We ran DFT-r2SCAN on PbCuLa [P6_3mc] and found that its volume is 25.4 Å³/atom.
We ran DFT-r2SCAN on LuOCl [C2/m] and found that its energy of formation is -3.33 eV/atom. In the lab, LuOCl (R-3m) shows a formation enthalpy of -981 kJ/mol, or -3.39 eV/atom (powder, 298 K, oxide melt drop solution calorimetry).
We ran DFT-PBE on VBaO3 [P6_3/mmc] and found that its density is 5.61 g/cm³, its energy above competing phases is 138 meV/atom, its cohesive energy is 5.97 eV/atom and its states at Fermi level is 0.67 per eV per atom.
We ran DFT-r2SCAN on CoFe3B2 [Cmmm] and found that its energy of formation is -0.23 eV/atom.
When FeAsO4 [Cmcm] is calculated with r2SCAN+U, the volume is 11.7 Å³/atom. As measured, FeAsO4 (P21/c) has a volume of 12.36 Å³/atom (diffraction).
We ran DFT-r2SCAN on CrHfS3 [Pna21] and found that its net moment is 0.00 μB/atom.
We ran r2SCAN+U+V on VKO2 [Pna2_1] (element: V) and found that its mean U by linear response in r2SCAN is 5.74 eV and its mean V to the ligands by linear response in r2SCAN is 1.69 eV.
When Be2CaN2 [I4/mcm] is calculated with r2SCAN+rVV10, the bulk modulus is 123 GPa.
When CrOF2 [Cc] is calculated with r2SCAN+U+rVV10, the energy of formation is -2.44 eV/atom.
We ran DFT-r2SCAN on CdCu2Y2Te5 [R3m] and found that its density is 5.93 g/cm³, its energy above competing phases is 36 meV/atom and its cohesive energy is 3.79 eV/atom.
We ran DFT-r2SCAN on Li2CrO2 [Immm] and found that its density is 3.26 g/cm³, its energy above competing phases is 61 meV/atom and its cohesive energy is 4.49 eV/atom.
We ran r2SCAN+U on NbSbO4 [Pnc2] and found that its energy of formation is -2.31 eV/atom.
When Na2N4OC [R3m] is calculated with DFT-r2SCAN, the volume is 14.1 Å³/atom.
We ran constrained RPA (on PBEsol's bands without spin) on CrO(SO4) [C2/c] and found that its repulsion U in the frontier d bands by constrained RPA is 3.4 eV, its Hund's coupling J in the frontier d bands by constrained RPA is 0.39 eV, its ratio U/W of the frontier d bands by constrained RPA is 1.30 and its ratio of the cost of moving an electron between two ions to its orbitals' spread by hopping is 0.99.
When AlOsMn [P-1] is calculated with DFT-r2SCAN, the largest atomic moment is 3.36 μB, the magnetisation is 0.00 T, the size of the spin polarisation at Fermi level is 0.0 % and the lead of parallel spins over the best other order is -189.7 meV per magnetic atom.
When MnCs3Br5 [P6_3/mcm] is calculated with r2SCAN+rVV10, the largest atomic moment is 4.55 μB, the magnetisation is 0.00 T and the lead of parallel spins over the best other order is -5 meV per magnetic atom.